We ran PBEsol on GaAl5Sb3As3 (space group Pm) (+1.5% uniaxial strain along [001]) and found that its length of lattice vector a is 7.226 Å, its lattice constant b is 4.176 Å, its unit cell dimension c is 10.40 Å, its ρ$_{calc}$ is 4.203 g cm⁻³, its mean nearest-neighbor separation is 2.535 Å and its smallest first-neighbour distance of gallium is 2.510 Å.
When ordered Ge$_{0.2}$Si$_{0.8}$ (space group R3m, #160) is calculated with PET-OMat-S (machine-learned potential), the cell volume per atom is 21.0 A^3/atom.
We ran r2SCAN on cristobalite-type BPO4 (space group I-4) (+0.75% biaxial strain in the (001) plane) (remark: without LO-TO splitting) and found that its highest optical phonon frequency at Γ is 1132 cm^-1.
When LaSn2 (space group Cmmm) is calculated with PBE+D3(BJ), the cell volume per atom is 28.8 A^3/atom.
We ran PBE on TaWN$_{2}$ (space group P3m1, #156) ((0001) biaxial strain, ε = +4.5%) and found that its ε$_{⊥}$ (normal to the (0001) plane) is -4.236 %.
When CoGa2O4 (space group Fd-3m) (+2% uniaxial strain along [110], other dimensions held) is calculated with PBE, the magnetization M is 0.00 Bohr magnetons per atom.
We ran PBE on HfW2TiO8 (space group Cmmm) (+1% uniaxial strain along [001]) and found that its electronic density of states near the Fermi level (within about 0.4 eV) is 0.423 states/eV per atom, its strain energy per atom is 1.199 meV per atom and its applied uniaxial stress (σ > 0 for tension) is 3.294 GPa.
We ran mBJ on SnGe$_{2}$STe$_{2}$ (space group Cm, #8) (remark: doubtful) and found that its harmonic mean of the directional hole effective masses is 0.165 m0.
When CSiO4 (space group I41md) (-1.2% uniaxial strain along [110]) is calculated with r2SCAN, the length of lattice vector a is 5.467 Å, the unit cell dimension c is 7.579 Å, the ρ$_{calc}$ is 3.053 g cm⁻³, the mean nearest-neighbor separation is 1.410 Å, the smallest first-neighbour distance of carbon is 1.160 Å and the longest center-to-vertex distance in the C coordination polyhedron is 1.160 Å.
We ran PBEsol on ordered Zr$_{0.5}$Ti$_{1.5}$VN$_{3}$ (space group Pmm2, #25) and found that its length of lattice vector a is 2.991 Å, its lattice constant b is 4.245 Å, its unit cell dimension c is 8.967 Å, its ρ$_{calc}$ is 6.137 g cm⁻³ and its mean nearest-neighbor separation is 2.078 Å.
When silicon(IV) oxide (space group Pccn, #56) is calculated with RPBE, the computed minimum vertical band gap is 5.856 eV. As measured, SiO2 (P42/mnm) has an optical gap of 8.75 eV (single crystal, 290 K, optical absorption threshold).
We ran PBEsol on Li6NbAsO8 (space group P2) (remark: doubtful) and found that its harmonic mean of the directional hole effective masses is 1.843 m0.